Simulation summary

ScSbSe3, Pb substituting for Sb in a sheet, 1 in 4; r²SCAN (remark: doubtful); work function: 6.0 eV
tetragonal AgMgCa₄ (No. 123), point defect Agᵢ×, 24-atom supercell, elemental reference states; rMS-RPBEl (remark: doubtful: it includes the strain energy of another functional's geometry); E_form: 0.3 eV
RhPt4, (110) film, about 9 Å thick ({210} on the underlying cubic axes), with Ni for the outermost Pt; PBEsol+SOC; N(E) within ~0.2 eV of E_F: 1.832 states/eV per atom; max. atomic spin moment m_s: 0.442 μ_B; largest absolute orbital contribution to an atom's magnetic moment: 0.042 μ_B
tetragonal OsK₂Br₆ (No. 87), point defect Fe_Os, 1 out of 4; r²SCAN; N(E) within ~0.4 eV of E_F: 0.285 states/eV per atom; spin polarization near E_F: -98.64 %; total spin magnetic moment of the cell: 12 μ_B; max. atomic spin moment m_s: 3.997 μ_B
cubic Mg₃N₂; GW (G₀W₀@r²SCAN); calculated widest DOS gap near the Fermi level E_F: 2.897 eV; calculated ε(lowest unoccupied) − ε(highest occupied): 2.897 eV; vs experiment: band gap 2.8 eV
orthorhombic HgBeS₂ (No. 31), (010) surface plane, thickness t = 15.3 Å; LDA; electron affinity (EA): 4.6 eV
rhombohedral Al₄InAs₂Sb₃ (No. 160), point defect S_As (site 1 of 2), with 12.5% sulfur; HSE; calculated ε(lowest unoccupied) − ε(highest occupied): 0.000 eV
trigonal NbS (No. 156); r²SCAN+rVV10; N(E) within ~0.4 eV of E_F: 0.565 states/eV per atom
cubic IrNbBa₂O₆ (No. 225), point defect K_Ba, 1 out of 8; mBJ; calculated widest DOS gap near the Fermi level E_F: 1.816 eV; calculated ε(lowest unoccupied) − ε(highest occupied): 0.000 eV
tetragonal In₈Se (No. 139); r²SCAN; ΔH_f: -0.1 eV/atom
tetragonal VSiSb (No. 129), point defect v_V×, 24-atom supercell, elemental reference states; PET-MAD-S 1.6 (machine-learned potential); E_form: 2.3 eV
monoclinic MoW₄Ta (No. 11), point defect V_W× (next to 3 Mo and 5 W), supercell size: 24 atoms; r²SCAN; N(E) within ~0.4 eV of E_F: 0.570 states/eV per atom